Simulation summary

Q: What does r2SCAN give for Zr3TiRu4 (space group Pmmm)?
A: The nearest neighbours (Ti–Ru) is 2.71 Å and the nearest neighbours (Zr–Ru) is 2.74 Å.

Task: estimate the r2SCAN+rVV10 result for Re₃RbBr₁₀ (space group C2/m).
Answer: formation energy -0.67 eV/atom

Q: What does r2SCAN+rVV10 give for hafnium triiodide (HfI₃) (space group P6₃/mcm)?
A: The field gradient Vzz (Hf) is -23.9 ×10²¹ V/m², the field gradient's asymmetry (Hf) is 0.00, the quadrupole coupling size (Hf) is 1950 MHz, the highest NQR line (Hf) is 418 MHz, the field gradient Vzz (I) is -19.4 ×10²¹ V/m² and the field gradient's asymmetry (I) is 0.90.

Q: What does r2SCAN give for AgCrTiS4 (space group Cm)?
A: The mean spins with what they induce (Cr) is 3 μB.

Task: estimate the HSE06 result for strontium orthogermanate (Sr₂GeO₄) (space group P2₁/m).
Answer: calculated least direct gap 5.38 eV and calculated band gap with spin-orbit coupling 5.38 eV

Q: What does r2SCAN+rVV10 give for C₂H₃InO₅ (space group I4̄2d)?
A: The formation energy is -1.18 eV/atom.

Q: What does r2SCAN+rVV10 give for AlInCs₂Se₄ (space group C2)?
A: The electron density of states mass is 0.35 m_e, the effective density of conduction states at 300 K is 5.3e+18 per cm³, the distance to the next conduction band is 1.09 eV, the hole mass is 2.2 m_e, the hole density of states mass is 3.2 m_e and the effective density of valence states at 300 K is 1.4e+20 per cm³.

Q: What does r2SCAN give for GaNiCoHf (space group F4̄3m)?
A: The states at the Fermi level per eV per atom of its element (Hf 5d) is 0.31, the states at the Fermi level per eV per atom of its element (Co 3d) is 0.10, the states at the Fermi level per eV per atom of its element (Ni 3d) is 0.20, the states at the Fermi level per eV per atom of its element (Ga 4s) is 0.006 and the states at the Fermi level per eV per atom of its element (Ga 4p) is 0.12.

Q: What does r2SCAN+rVV10 give for C₁₆H₁₂I₂ (space group R3̄m)?
A: The volume is 11.1 Å³/atom.
In experiments on C16H12I2 (R-3m), the volume is 11.92 Å³/atom (294 K, diffraction).

Task: estimate the r2SCAN result for Co7Rh3 (space group C2/m).
Answer: electrons per atom (filled shells, Co 3d) 7.7, band centre from the Fermi level (filled shells, Co 3d) -2.94 eV, electrons per atom (filled shells, Rh 4d) 8.4 and band centre from the Fermi level (filled shells, Rh 4d) -3.14 eV

Q: What does r2SCAN+rVV10 give for UCuPb₂Se₅ (space group Cmc2₁)?
A: The sizes of spin moments (with spin-orbit coupling, U) is 1.26 μB.

Task: estimate the r2SCAN result for RhW₃B₃ (space group Cmcm).
Answer: nearest neighbours (B–B) 1.84 Å, nearest neighbours (Rh–B) 2.17 Å and nearest neighbours (W–B) 2.29 Å

Q: What does r2SCAN give for Ga₄Sr (space group I4/mmm)?
A: The electrons per atom (filled shells, Ga 4s) is 1.1, the band centre from the Fermi level (filled shells, Ga 4s) is -6.66 eV, the electrons per atom (filled shells, Ga 4p) is 2.3 and the band centre from the Fermi level (filled shells, Ga 4p) is -3.47 eV.

Task: estimate the r2SCAN result for In₂Pt₄HfSc (space group P6̄m2).
Answer: unscreened plasma energy of free electrons 4.52 eV, least unscreened plasma energy over polarisations 3.48 eV, lowest plasmon 12.52 eV, sunlight absorbed by an opaque piece 47 %, daylight through a 10 nm film 38 % and width of hyperbolic range 0.00 eV

Q: What does r2SCAN give for SnRhMg (space group P4/nmm)?
A: The electrons per atom (filled shells, Rh 4d) is 8.6, the band centre from the Fermi level (filled shells, Rh 4d) is -2.82 eV, the electrons per atom (filled shells, Sn 5s) is 1.6, the band centre from the Fermi level (filled shells, Sn 5s) is -7.80 eV, the electrons per atom (filled shells, Sn 5p) is 3.2 and the band centre from the Fermi level (filled shells, Sn 5p) is -3.14 eV.

Q: What does HSE06 give for Li3Rh2IrO6 (space group C2/m)?
A: The calculated least direct gap is 3.00 eV, the calculated band gap with spin-orbit coupling is 2.74 eV and the calculated least direct gap with spin-orbit coupling is 2.78 eV.

Task: estimate the r2SCAN result for the Mössbauer signal from 99Ru nuclei in Ga₄Ru₂Sc₃ (space group C2/m).
Answer: isomer shift against Ru metal (Ru) -0.34 mm/s, quadrupole coupling (Ru) 0.75 mm/s, field gradient Vzz (Ru) 9.72 ×10²¹ V/m² and field gradient's asymmetry (Ru) 0.46

Q: What does r2SCAN give for AlCo₂Mg₂ (space group Immm)?
A: The magnetic moment is 0.00 μB/atom.

Q: What does r2SCAN+rVV10 give for MgPbCsCl₆ (space group P312)?
A: The energy above hull is 106 meV/atom, the cohesive energy is 3.23 eV/atom, the density is 3.16 g/cm³ and the formation energy with spin-orbit coupling is -1.695 eV/atom.

Q: What does r2SCAN+rVV10 give for K2CuAuI6 (space group I4/mmm)?
A: The energy above hull is 52 meV/atom, the cohesive energy is 2.56 eV/atom, the density is 4.87 g/cm³ and the formation energy with spin-orbit coupling is -0.692 eV/atom.

Task: estimate the r2SCAN result for PtRh₂Sb (space group P4/mmm).
Answer: resistivity times mean free path along worst axis 15.8 ×10⁻¹⁶ Ω m²

Q: What does r2SCAN give for Sc₅Ge₂Se₂ (space group Cmce)?
A: The magnetisation is 0.16 T and the spin polarisation at Fermi level is -24 %.

Q: What does r2SCAN+rVV10 give for Cs2ZnTiS4 (space group Fddd)?
A: The mean Bader charge (Cs) is 0.83 e, the mean Bader charge (Zn) is 0.87 e, the mean Bader charge (Ti) is 1.76 e and the mean Bader charge (S) is -1.07 e.

Q: What does r2SCAN give for Sn₃PtY (space group I4mm)?
A: The interband ε2 (0.5 eV) is 36, the interband ε2 (0.75 eV) is 38, the interband ε2 (1 eV) is 38, the interband ε2 (1.25 eV) is 37, the interband ε2 (1.5 eV) is 33 and the interband ε2 (2 eV) is 33.